Calculated properties

crystal  symmetry  case  functional  volume [Å³ per atom]  expt.
intermetallic Fe₂PtNi  Cmmm, orthorhombic  -2% uniaxial strain parallel to [001]  PET-OMat-S (machine-learned potential)  12.6  -
SeTe₃Zn₄  I4̄2m, tetragonal  -  r2SCAN  27.0  -
Cd7S3Se2Te2  Imm2  +0.5% biaxial strain in the (010) plane  PBE  30.0  -
Ta₂NbN₃ (tantalum niobium nitride)  P6̄2m, hexagonal  +2% uniaxial strain parallel to [0001]  SevenNet-l3i5 (machine-learned potential)  11.8  -
InGaSSe  P3m1  -  MACE-MPA-0+D3(BJ) (machine-learned potential)  25.9  -
Al₃NSb₂  P3m1, trigonal  (0001) biaxial strain, ε = -2.4%  PBE  22.2  -
S₃SeW₂  P3̄m1, trigonal  -  PBE+D3(BJ)  18.0  -
MgMnS₂ (magnesium manganese sulfide)  P4̄m2, tetragonal  -  LDA  20.7  -
marcasite-type RuSb2  Pnnm  -  PBE  22.3  volume 21.05 Å³/atom (diffraction)
V₃S₄ (trivanadium tetrasulfide)  P6₃/m, hexagonal  -0.8% uniaxial strain parallel to [112̄0]  r2SCAN  16.5  unstrained V3S4 (P63/m): volume 16.99 Å³/atom (295 K, diffraction)
CoCu3Al3  R3m  -1.2% biaxial strain in the (0001) plane  PBEsol  12.4  -
CdSn₃O₄ (cadmium tin oxide)  P4mm, tetragonal  -  MACE-MPA-0+D3(BJ) (machine-learned potential)  17.8  -